Computed values

With r2SCAN, we obtain for Sc5GeSe5 (space group C2/m) an a-axis length of 12.21 angstrom, a lattice parameter b of 5.454 angstrom, a length of lattice vector c of 7.694 angstrom, a density ρ of 4.729 g/cm^3, an avg. NN distance r_NN of 2.697 angstrom and a lattice parameter β (conventional cell) of 108.4 degrees. With r2SCAN, we obtain for In incorporated on the Cd sublattice (In_Cd) (site 1 of 2) in Cd₂HgSe₃ (space group R3, no. 146) (sublattice concentration 1/8) an a-axis length of 7.601 angstrom, a length of lattice vector c of 21.25 angstrom, a mean dopant-site bond length (CN = 4) of 2.649 angstrom and a volume change per atom of 1.491 %. With r2SCAN, we obtain for Pt incorporated on the Be sublattice (Pt_Be) in zinc-blende beryllium telluride (sublattice concentration 1/16) an a-axis length of 5.682 angstrom, a mean dopant-site bond length (CN = 4) of 2.612 angstrom and a volume change per atom of 1.324 %. With HSE06, we obtain for Ir incorporated on the Si sublattice (Ir_Si) (site 1 of 2) in keatite (silica) (sublattice concentration 1/12) (remark: doubtful: the run may have ended in a false, metastable or unconverged electronic or spin state) an a-axis length of 7.451 angstrom and a volume change per atom of -1.419 %. With r2SCAN, we obtain for Ag₃Cu₇ (space group P4/mmm, no. 123) an a-axis length of 2.864 angstrom, a length of lattice vector c of 16.11 angstrom, a density ρ of 9.657 g/cm^3, an avg. NN distance r_NN of 2.546 angstrom and a shortest interatomic distance d_min of 2.459 angstrom. With r2SCAN, we obtain for Mo substituting for Zn in Ti2ZnN (space group P63/mmc) (1 in 8) an a-axis length of 2.977 angstrom, a length of lattice vector c of 13.44 angstrom, a mean dopant-site bond length (CN = 12) of 2.885 angstrom and a volume change per atom of -0.780 %. Calculations on Cs incorporated on the Rb sublattice (Cs_Rb) in RbKPtTe₂ (space group Imm2, no. 44) (sublattice concentration 1/8) with HSE06 yield an a-axis length of 4.007 angstrom, a lattice parameter b of 8.111 angstrom, a length of lattice vector c of 10.65 angstrom, a mean dopant-site bond length (CN = 17) of 4.125 angstrom and a volume change per atom of 0.726 %. With r2SCAN, we obtain for chromium diphosphide (space group C2/m, no. 12) an a-axis length of 8.131 angstrom, a lattice parameter b of 3.008 angstrom, a length of lattice vector c of 7.055 angstrom, a density ρ of 5.037 g/cm^3, an avg. NN distance r_NN of 2.299 angstrom and a lattice parameter β (conventional cell) of 119.5 degrees. As measured, it has a = 8.213, b = 3.034, c = 7.098 Å (on the paper's own axes). With r2SCAN, we obtain for Ni₆SnSe₂ (space group Cm, no. 8) an a-axis length of 5.184 angstrom, a lattice parameter b of 5.184 angstrom and a length of lattice vector c of 9.635 angstrom. With r2SCAN, we obtain for Ba incorporated on the Ca sublattice (Ba_Ca) (12-fold site) in Ca₃Zn₂Ga₉ (space group C2/m, no. 12) (sublattice concentration 1/6) an a-axis length of 13.61 angstrom, a lattice parameter b of 9.869 angstrom, a length of lattice vector c of 4.321 angstrom, a mean dopant-site bond length (CN = 12) of 3.314 angstrom and a volume change per atom of 3.243 %. With r2SCAN, we obtain for a sheet of InSe2 an a-axis length of 3.926 angstrom, a lattice parameter b of 7.314 angstrom and a z_max − z_min of the atomic positions of 8.078 angstrom. Calculations on As incorporated on the O sublattice (As_O) (2-fold site) in zinc molybdate (space group P2/c, no. 13) (sublattice concentration 1/16) with HSE06 yield an a-axis length of 4.856 angstrom, a lattice parameter b of 6.362 angstrom, a length of lattice vector c of 4.985 angstrom, an average distance from the impurity site to its closest neighbour of 1.866 angstrom and a volume change per atom of 15.78 %. With r2SCAN+rVV10, we obtain for tin monosulfide (space group Cmc2₁, no. 36) an a-axis length of 3.978 angstrom, a lattice parameter b of 11.47 angstrom, a length of lattice vector c of 4.327 angstrom, a density ρ of 5.072 g/cm^3, an avg. NN distance r_NN of 2.607 angstrom and a mean spacing of neighbouring layers of 5.736 angstrom. In experiments on SnS (herzenbergite, Pnma), the density is 5.22 g/cm³. With r2SCAN, we obtain for Mo incorporated on the Nb sublattice (Mo_Nb) in TiNbSn₄ (space group I4/mcm, no. 140) (sublattice concentration 1/4) an a-axis length of 6.916 angstrom, a length of lattice vector c of 11.24 angstrom, a mean dopant-site bond length (CN = 10) of 2.874 angstrom and a volume change per atom of -1.084 %. Calculations on Ni₅Ga₂Si (space group I4/mmm, no. 139) with r2SCAN yield an a-axis length of 3.641 angstrom, a length of lattice vector c of 13.51 angstrom, a density ρ of 8.550 g/cm^3, an avg. NN distance r_NN of 2.452 angstrom and a shortest interatomic distance d_min of 2.448 angstrom. With r2SCAN, we obtain for Fe incorporated on the Mn sublattice (Fe_Mn) (site 1 of 2) in WMn₂ (space group P6₃/mmc, no. 194) (sublattice concentration 1/24) an a-axis length of 4.668 angstrom, a length of lattice vector c of 7.703 angstrom, a mean dopant-site bond length (CN = 6) of 2.379 angstrom and a volume change per atom of -0.155 %. With r2SCAN, we obtain for Ni substituting for Al in NiAs-type AlP (space group P63/mmc) (1 in 18) an a-axis length of 3.583 angstrom, a length of lattice vector c of 5.670 angstrom, a mean dopant-site bond length (CN = 6) of 2.458 angstrom and a volume change per atom of -1.058 %. Calculations on PtPd₄Ag₄ (space group I4/mmm, no. 139) with r2SCAN yield an a-axis length of 8.552 angstrom, a length of lattice vector c of 3.918 angstrom, a density ρ of 12.19 g/cm^3, an avg. NN distance r_NN of 2.798 angstrom and a mean Ag–neighbor distance (12 nearest neighbors) of 2.833 angstrom. Calculations on Bi incorporated on the Cr sublattice (Bi_Cr) (site 2 of 2) in RbCrCl₃ (space group C2/c, no. 15) (sublattice concentration 1/8) with HSE06 (remark: not the ground state) yield an a-axis length of 12.49 angstrom, a lattice parameter b of 7.148 angstrom, a length of lattice vector c of 13.50 angstrom, a mean dopant-site bond length (CN = 4) of 2.742 angstrom and a volume change per atom of 4.355 %. Calculations on Zn substituting for Fe (next to 6 Al and 2 Ga) in Fe4GaAl3 (space group Pmmm) (6.25% Zn) with PBEsol yield an a-axis length of 2.856 angstrom, a lattice parameter b of 4.039 angstrom, a length of lattice vector c of 8.089 angstrom, a mean dopant-site bond length (CN = 8) of 2.570 angstrom and a volume change per atom of 1.114 %. Calculations on Hf incorporated on the Sr sublattice (Hf_Sr) (9-fold site) in Sr₂Ir₂InSi (space group P4mm, no. 99) (sublattice concentration 1/8) with r2SCAN yield an a-axis length of 4.307 angstrom, a length of lattice vector c of 7.691 angstrom, a mean dopant-site bond length (CN = 9) of 2.873 angstrom and a volume change per atom of -2.294 %. With r2SCAN, we obtain for Ta substituting for Nb in YNb2Pd9 (space group P4/mmm) (1 in 8) an a-axis length of 3.984 angstrom, a length of lattice vector c of 12.02 angstrom, a mean dopant-site bond length (CN = 12) of 2.778 angstrom and a volume change per atom of -0.028 %. With r2SCAN, we obtain for InAl3P2Sb2 (space group R3m) an a-axis length of 4.198 angstrom and a length of lattice vector c of 41.06 angstrom. With HSE06, we obtain for Sn substituting for Al in Na2Al2SSe3 (space group C2) (1 in 8) an a-axis length of 11.42 angstrom, a lattice parameter b of 6.578 angstrom, a length of lattice vector c of 6.598 angstrom, a mean dopant-site bond length (CN = 4) of 2.654 angstrom and a volume change per atom of 1.039 %. With HSE06, we obtain for Br incorporated on the O sublattice (Br_O) in scheelite-type zirconium silicate (sublattice concentration 1/16) an a-axis length of 4.864 angstrom, a length of lattice vector c of 10.71 angstrom, an average distance from the impurity site to its closest neighbour of 2.418 angstrom and a volume change per atom of 8.007 %. Calculations on a (100) thin film of HfMn₂P₂ (~8 Å thick, indexed on the ordered crystal's axes) with PBEsol yield an a-axis length of 3.804 angstrom, a lattice parameter b of 8.869 angstrom, an avg. NN distance r_NN of 2.307 angstrom and a z_max − z_min of the atomic positions of 5.872 angstrom. With r2SCAN, we obtain for ScAlN₂ (space group Cm, no. 8) an a-axis length of 13.22 angstrom, a lattice parameter b of 3.053 angstrom and a length of lattice vector c of 6.103 angstrom. With r2SCAN, we obtain for Ta substituting for Ir (13-fold site) in Ir3Si (space group I4/mcm) (1 in 24) an a-axis length of 5.269 angstrom, a length of lattice vector c of 7.988 angstrom, a mean dopant-site bond length (CN = 13) of 2.758 angstrom and a volume change per atom of 1.074 %. Calculations on Sc substituting for Ti in Ti2GaC MAX phase (space group P63/mmc) (1 in 16) with r2SCAN yield an a-axis length of 3.083 angstrom, a length of lattice vector c of 13.40 angstrom, a mean dopant-site bond length (CN = 3) of 2.247 angstrom and a volume change per atom of 1.287 %. Calculations on MoCoSi (space group F-43m) with PBEsol yield an a-axis length of 5.491 angstrom. Calculations on Zn incorporated on the Cd sublattice (Zn_Cd) in Ag₂CdSiSe₄ (space group I4̄2m, no. 121) (sublattice concentration 1/4) with r2SCAN yield an a-axis length of 5.767 angstrom, a length of lattice vector c of 12.19 angstrom, a mean dopant-site bond length (CN = 4) of 2.538 angstrom and a volume change per atom of -1.508 %. Calculations on CdSn3Se4 (space group P4/mmm) with r2SCAN yield an a-axis length of 4.215 angstrom, a length of lattice vector c of 11.82 angstrom, a density ρ of 6.203 g/cm^3, an avg. NN distance r_NN of 2.886 angstrom and a shortest interatomic distance d_min of 2.829 angstrom.